Computed values

formula & symmetry & case & functional & remark & result & expt. \\
\hline
CuGaHf & P6̄m2, No. 187 & keeping the HfAuGa lattice & r²SCAN+SOC & doubtful: it relaxed to a cell whose proportions differ from the given one's by over 8% & DOS within ~0.4 eV of EF 0.362 states/eV per atom & - \\
alpha-Sn & Fd-3m & +4.5% shear strain between [110] and [001] & r²SCAN & - & computed band-gap energy 0.00 eV & unstrained Sn (α, Fd-3m): band gap = 0.0 eV (300 K) \\
HfPt₃S₈ & P3̄m1, No. 164 & - & rVV10 & - & incompressibility 50 GPa & - \\
La₂Ni₂Zn & Immm, No. 71 & - & r²SCAN & - & electron-phonon coupling parameter 0.790; electron mean free path λ (300 K) 2.397 nm & - \\
InNiSc₂ & P4/mmm, No. 123 & - & HSE06 & - & mean atomic volume 19.1 Å³ per atom & - \\
AuIn₂ & C2/c, No. 15 & - & HSE03 & - & mean atomic volume 22.4 Å³ per atom & AuIn2 (Fm-3m): volume = 22.91 Å³/atom (diffraction) \\
BaIn₂Sc & P4/mmm, No. 123 & keeping the BaYIn₂ lattice & AM05 & - & DOS within ~0.2 eV of EF 0.838 states/eV per atom; average vF 3.710 10⁵ m/s & - \\
CoNiPd₁₀ & I4/mmm, No. 139 & - & r²SCAN & - & mass per unit volume 11.39 g/cm^3; nearest-neighbor distance averaged over all atoms 2.670 Å; cell length a 3.903 Å; lattice parameter c 22.62 Å; average distance from the Pd site to its 12 nearest neighbors 2.748 Å & - \\
GaAlNAs & P-4m2 & - & PBEsol & - & incompressibility 109 GPa & - \\
PdPtTi₆ & Pm3̄, No. 200 & - & PBEsol+DMFT & - & computed band-gap energy 0.00 eV & - \\
Mg₂STe₆Zn₅ & R3m, No. 160 & - & PBEsol & - & c13 29.32 GPa; c33 89.38 GPa; c44 13.70 GPa; Poisson's ratio (Voigt–Reuss–Hill average) 0.329; vL (polycrystal) 3.786 km/s; transverse elastic wave velocity in the polycrystal 1.910 km/s & - \\
Al₂Ga₂GeSb₂Te & C2, No. 5 & - & WC & doubtful: it includes the strain energy of another functional's geometry & formation energy -0.14 eV atom⁻¹ & - \\
La₃OY & Pm3̄m, No. 221 & pressure: 1 GPa & r²SCAN+SOC & - & computed band-gap energy 0.00 eV & - \\
SrHg2Ge2 & I4/mmm & - & r²SCAN & - & mean atomic volume 24.7 Å³ per atom & - \\
AlB7N8 & P3m1 & +1% biaxial strain in the (0001) plane, other dimensions held & HSE06+BSE & - & binding energy E_bind of the lowest momentum-direct exciton 0.820 eV; EX (lowest bright state) 5.467 eV; RI at 589 nm (incl. excitons) 2.155 & - \\
half-Heusler GePdTi & - & - & LDA & - & mean atomic volume 16.5 Å³ per atom & GePdTi (P-62m): volume = 15.52 Å³/atom (293 K, diffraction) \\
LaZn₃ & P6₃/mmc, No. 194 & keeping the LaAl₃ lattice & HSE06 & - & computed band-gap energy 0.00 eV & - \\
Ba₄FIN₂ & R3̄m, No. 166 & keeping the Ba₄N₂FBr lattice & r²SCAN & doubtful & static dielectric constant ε0 48.4 & - \\
Cd₂HgTe₆Zn₃ & P3m1, No. 156 & - & HSE06 & - & mean atomic volume 32.1 Å³ per atom & - \\
Ge₂Si₂TiW & C2, No. 5 & - & MS-B86bl & - & formation energy -0.27 eV atom⁻¹ & - \\
LiTa₂ & P2₁/m, No. 11 & - & r²SCAN & - & mean atomic volume 18.0 Å³ per atom & - \\
ordered GaTe₀.₂₅Se₀.₅S₀.₂₅ & Pm, No. 6 & - & rVV10 & - & hole effective mass mh* harmonically averaged over directions 0.157 m_e; Hill-averaged shear modulus GH 16.08 GPa; Hill Young's modulus EH 40.69 GPa; Poisson's ratio (Voigt–Reuss–Hill average) 0.266 & - \\
W3VC2N2 & R-3m & on the lattice of Ti3VC2N2 & HSE06 & - & DOS within ~0.2 eV of EF 0.452 states/eV per atom & - \\
Au₂Mo & Fd3̄m, No. 227 & - & LDA & - & mean atomic volume 17.0 Å³ per atom & - \\